| crystal | space group | case | method | computed largest spacing between adjacent energy levels near the Fermi level [eV] | computed HOMO-LUMO energy gap ΔE_HL [eV] | experiment |
|---|---|---|---|---|---|---|
| monoclinic Sn₃Ge₂SiN₈ | Pm, no. 6 | - | r2SCAN0 | 3.421 | 3.421 | - |
| orthorhombic Mo₂SBr₂ | Cmcm, no. 63 | Cl_Br (2-fold site), on 1 of 12 sublattice sites | rVV10 | 0.958 | 0.958 | undoped Mo2SBr2 (Cmcm): band gap 1.64 eV (292 K, scanning tunnelling spectroscopy) |